Calculated properties

Sn2Te3 [P1] by SevenNet-l3i5 (machine-learned potential) => volume 34 Å³/atom
InBr [Pm-3m] by PET-MAD-S 1.6 (machine-learned potential) => volume 31 Å³/atom; vs observed: InBr (Cmcm): volume 32.67 Å³/atom (diffraction)
MnTaNb [P3m1] by PBEsol => volume 15 Å³/atom
BaMoS4 [I41/a], +1.6% biaxial strain in the (001) plane by HSE06 => volume 29 Å³/atom
PtIrGeSi [Pm], -1.5% biaxial strain in the (010) plane by PBEsol => volume 15 Å³/atom
Pd2Se3 [R-3m], pressurized to 3 GPa by r2SCAN+rVV10 => volume 18 Å³/atom
HfV5 [Cmmm] by PBEsol => volume 14 Å³/atom
KHI2 [R-3m] by AM05 => volume 48 Å³/atom
TaTiPtSe6 [Cm], pressurized to 0.5 GPa by rev-vdW-DF2 (remark: doubtful: this method may have relaxed the cell to another structure than the given one) => volume 22 Å³/atom
Sr3Ga2O6 [I4/mmm] by vdW-DF => volume 15 Å³/atom
AgNi8In3 [R3m], (10-10) biaxial strain, ε = +1.5% by PET-OMat-S (machine-learned potential) => volume 14 Å³/atom
TlYbS2 [P63/mmc] by PBEsol => volume 24 Å³/atom